* rhombohedral Pd9V2Zr (R-3m, no. 166): DFT (r2SCAN) average volume per atom 15.1 Å³ per atom
* tetragonal WMgO4 (I4_1/amd, no. 141): DFT (r2SCAN) average volume per atom 12.7 Å³ per atom; vs observed: WMgO4 (P2/c): volume = 10.98 Å³/atom (diffraction)
* rhombohedral CdAg2LiCl6 (R3, no. 146): DFT (r2SCAN) average volume per atom 22.6 Å³ per atom
* Ca5AgCl12 (C2/m): r2SCAN+rVV10 average volume per atom 26.9 Å³ per atom
* tetragonal Ru2La3B2N3 (I4/mmm, no. 139): DFT (r2SCAN) average volume per atom 14.9 Å³ per atom
* monoclinic C34H28N4 (C2/m, no. 12): r2SCAN+rVV10 average volume per atom 9.6 Å³ per atom; vs observed: volume = 10.25 Å³/atom (296 K, diffraction)
* triclinic C12H4Cl3O5S5 (P-1, no. 2): r2SCAN+rVV10 average volume per atom 13.7 Å³ per atom
* Hf2Mn3Ir (R-3m): DFT (r2SCAN) average volume per atom 15.9 Å³ per atom
* hexagonal CuGdSi (P6_3/mmc, no. 194): DFT (r2SCAN) average volume per atom 19.1 Å³ per atom
* BaAgIn3 (Cmcm): DFT (r2SCAN) average volume per atom 28.2 Å³ per atom
* monoclinic FeEuCaSbO6 (Pm, no. 6): r2SCAN+U average volume per atom 12.2 Å³ per atom
* triclinic FeK2Br4 (P-1, no. 2): r2SCAN+U+rVV10 average volume per atom 32.5 Å³ per atom
* monoclinic ScNa3Sb2S6 (C2/m, no. 12): DFT (r2SCAN) average volume per atom 21.9 Å³ per atom
* monoclinic GeH2I2 (C2/m, no. 12): r2SCAN+rVV10 average volume per atom 27.9 Å³ per atom
* CdFeCr4S8 (F-43m): DFT (r2SCAN) average volume per atom 18.6 Å³ per atom
* Y7Ga3N2 (Cmmm): DFT (r2SCAN) average volume per atom 21.9 Å³ per atom
* Ta4C2SbP (P-6m2): DFT (r2SCAN) average volume per atom 14.6 Å³ per atom
* Y6AsSe5 (C2/m): DFT (r2SCAN) average volume per atom 24.1 Å³ per atom
* AgScCl4 (C2/m): r2SCAN+rVV10 average volume per atom 24.2 Å³ per atom
* orthorhombic Al2LaCa (Amm2, no. 38): DFT (r2SCAN) average volume per atom 29.4 Å³ per atom
* tetragonal InAu6V (P4/mmm, no. 123): DFT (r2SCAN) average volume per atom 17.8 Å³ per atom
* MgLi6Cl8 Suzuki phase: DFT (r2SCAN) average volume per atom 18.1 Å³ per atom
* Mg5Zn3 (I4/mmm): DFT (r2SCAN) average volume per atom 18.6 Å³ per atom
* tetragonal AuAg3Ca4 (P4/mmm, no. 123): DFT (r2SCAN) average volume per atom 24.6 Å³ per atom